Simulation summary

Compound; Space group; Functional; Remark; Result; measured
cubic dilithium sulfide; -; DFT (r2SCAN); -; volume 15.4 Å^3/atom; volume = 15.62 Å³/atom (diffraction)
tetragonal zirconium(IV) oxide; -; DFT (LDA); -; "lattice parameter a 3.557 Å; lattice parameter c 5.112 Å"; a = 5.11 Å (tetragonal, face-centred fluorite-type cell)
β-manganese monoboride; -; DFT (LDA); -; formation enthalpy -0.47 eV per atom; formation enthalpy = -75.31 kJ/mol (298 K)
inyoite (CaB₃O₃(OH)₅·4H₂O); -; RPBE, Reuss's bound, as under hydrostatic pressure; it relaxed far from the starting structure; B0 11 GPa; -
Na2CdGe2Se6; Cc; SCAN; -; formation enthalpy -0.69 eV per atom; -
Ni2SiO4; Fd-3m; vdW-DF3-opt2; -; B0 213 GPa; bulk modulus = 216 GPa (γ (spinel), adiabatic, ultrasonic)
Heusler Rh2MnSn; Fm-3m; DFT (r2SCAN); -; lattice parameter a 6.258 Å; a = 6.252 Å (diffraction)
monoclinic Pb₄(BO₃)₂(SO₄); P2₁/c; r²SCANh; -; volume 14.7 Å^3/atom; volume = 14.55 Å³/atom (294 K, diffraction)
rhombohedral rubidium metaborate; R3̄c; DFT (LDA); -; volume 14.9 Å^3/atom; volume = 16.12 Å³/atom (293 K, diffraction)
tetragonal CsAuCl3 perovskite; I4/mmm; BEEF-vdW; -; volume 34.2 Å^3/atom; volume = 30.49 Å³/atom (diffraction)
full-Heusler Co₂MnSn; -; DFT (PBE); -; "site-resolved spin magnetic moment of Co 1.00 μB; site-resolved spin magnetic moment of Mn 3.15 μB"; ordered moment = 0.75 μB (L2_1, for Co), ordered moment = 4 μB (L2_1, for Mn)
C15 ZrMo₂; -; DFT (LDA); -; net spin moment 0.00 μ_B/atom; -